{"compound": "orthorhombic Al6Co5Ir", "space_group": "Cmmm, #65", "method": "PBEsol+SOC", "electronic density of states near the Fermi level (within about 0.4 eV) [states/eV per atom]": 0.451}
{"compound": "tetragonal WO2 (tungsten dioxide)", "space_group": "I4_1/amd, #141", "method": "rev-vdW-DF2", "mean atomic volume [Å3/atom]": 10.9, "experiment": "WO2 (P21/c): volume = 11.09 Å³/atom (diffraction)"}
{"compound": "cubic Ag (silver)", "space_group": "Im-3m, #229", "system": "+2.4% uniaxial strain along [001]", "method": "EAM (force field)", "total energy per atom referenced to zero strain [meV per atom]": -0.463, "uniaxial stress σ (positive in tension) [GPa]": -0.396}
{"compound": "orthorhombic GaCoCu2Se4", "space_group": "Fmm2, #42", "system": "spins up-up-down", "method": "HSE06", "magnetic moment [Bohr magnetons per atom]": 0.01}
{"compound": "Ge3Si3N8", "space_group": "R3", "system": "+1.5% biaxial strain in the (0001) plane, other dimensions held", "method": "GGA-PBEsol", "average nearest-neighbor distance ⟨dNN⟩ [angstrom]": 1.782, "min. N–1NN distance [angstrom]": 1.747, "d_max from N to its first coordination shell [angstrom]": 1.875}
{"compound": "monoclinic Ba2GeSe2S2", "space_group": "P2_1/m, #11", "system": "on the lattice of Ba2SiSe2S2", "method": "GGA-PBEsol", "calculated band-gap energy [eV]": 1.45}
{"compound": "triclinic C2Cl16Si6", "space_group": "P-1, #2", "system": "at 3 GPa", "method": "LDA", "calculated smallest direct gap [eV]": 4.270}
{"compound": "ZrMoNi2Si4", "space_group": "P4mm", "method": "BLYP", "remark": "doubtful: it includes the strain energy of another functional's geometry", "formation energy from the elements [eV atom⁻¹]": -0.29}
{"compound": "tetragonal Ni2PtMn", "space_group": "P4/mmm, #123", "system": "on the lattice of MnPtPd2", "method": "r²SCAN", "electronic density of states near the Fermi level (within about 0.2 eV) [states/eV per atom]": 0.636, "average electron speed at the Fermi level [10⁵ m/s]": 3.773, "spin polarisation of the electronic states near the Fermi level [%]": -56.26, "highest spin moment of any atom [μB]": 4.127, "orbital magnetic moment μL of the most magnetic species [μB]": 0.012}
{"compound": "orthorhombic Mo4TaZr", "space_group": "Cmmm, #65", "method": "CHGNet 0.3.0 (machine-learned potential)", "mean atomic volume [Å3/atom]": 17.1}
{"compound": "Zn4Hg2S5Se", "space_group": "P3m1", "method": "r²SCAN", "formation energy from the elements [eV atom⁻¹]": -0.67}
{"compound": "orthorhombic La3MgN", "space_group": "Pmmm, #47", "system": "-3% biaxial strain in the (010) plane", "method": "r²SCAN", "electronic density of states near the Fermi level (within about 0.2 eV) [states/eV per atom]": 0.947, "total energy per atom referenced to zero strain [meV per atom]": 11.62, "average of the two in-plane principal stresses (tension taken as positive) [GPa]": -2.191}